formula	symmetry	system	experiment	method	volume [Å^3/atom]
ordered In0.5Sc0.5BN2	I-42m, tetragonal	-	-	revTPSS	9.8
EuC2	I4/mmm, tetragonal	+1% isotropic strain within the (001) plane	unstrained EuC2 (C2/c): volume 18.70 Å³/atom (298 K, diffraction)	GGA-PBEsol	15.8
Li3Sc3Ag3Al2Ga	Imm2, orthorhombic	+1% isotropic strain within the (001) plane	-	GGA-PBEsol	16.5
Gd3AlC	Pm-3m, cubic	-1.2% isotropic strain within the (001) plane	-	HSE	23.9
Pt3Rh	Cmmm	-	-	r2SCAN-L	15.3
Sr2CaO3	P-3m1	-	-	PET-OMAD-S (machine-learned potential)	15.7
NaBiZr2O6	R3, rhombohedral	-	-	SevenNet-0 (machine-learned potential)	14.2
AuZnIn2	P63/mmc, hexagonal	-	-	GGA-PBEsol	21.4
Nb3Mo	Cmcm, orthorhombic	-	-	r²SCAN	17.3
YNiHgGe2	I-4m2, tetragonal	-	-	SevenNet-l3i5 (machine-learned potential)	19.3
Sr2CdO2ClBr	I4mm	-	-	PBEsol+D3	20.0
Ga2AlP2As	P3m1	-	-	PET-MAD-S 1.6 (machine-learned potential)	21.1
MgGeSb2	I-42d, tetragonal	-	-	HSE	31.3
Pb3Hf2O7	I4/mmm, tetragonal	-	-	GGA-PBEsol	14.7
ZrHfC2	R3m	-	-	HSE	16.1
RbAlC2O6	R-3, rhombohedral	-	-	LDA	11.7
Mg2ZnO3	C2/c, monoclinic	-	-	r²SCAN	9.4
ordered SnSe0.75Te0.25	Cmmm, orthorhombic	-	-	GGA-PBEsol	27.4
YInSiGeO7	P1, triclinic	-	-	SevenNet-0+D3(BJ) (machine-learned potential)	13.1
ordered ZrS0.5SeTe0.5	Cm, monoclinic	-1% uniaxial deformation along [010]	-	rev-vdW-DF2	26.5
ordered Hg0.4Zn0.6Se0.8Te0.2	R3m, rhombohedral	-0.5% isotropic strain within the (0001) plane	-	HSE	26.6
HfNbMn2	P4/mmm, tetragonal	-	-	vdW-DF	15.6
Ag2ZnGeS3Se	Cm, monoclinic	-	-	GGA-PBEsol	21.6
CuAgCl2	P-4m2	-	-	AM05	22.1
NaGaGeSe2S2	C2, monoclinic	-	-	HSE	26.1
ordered Cd0.125Hg0.125Zn0.75S	P3m1, trigonal	-	-	Stillinger-Weber (force field)	21.0
HfZrCS	P-6m2, hexagonal	-	-	MS-B86bl	15.1
ordered Hg0.75Zn0.25Se0.5Te0.5	Amm2, orthorhombic	-	-	GGA-PBEsol	29.9
Ca3Al4Sn2	P-62m, hexagonal	-	-	r²SCAN	23.8
ordered Rb0.5K0.5Se0.5S0.5	P3m1, trigonal	-	-	rMS-RPBEl	39.2
GeGa2O4	Ama2	+2% biaxial strain in the (010) plane	-	GGA-PBEsol	14.9
InSbS	P21/m, monoclinic	-	-	PET-OMat-S (machine-learned potential)	29.5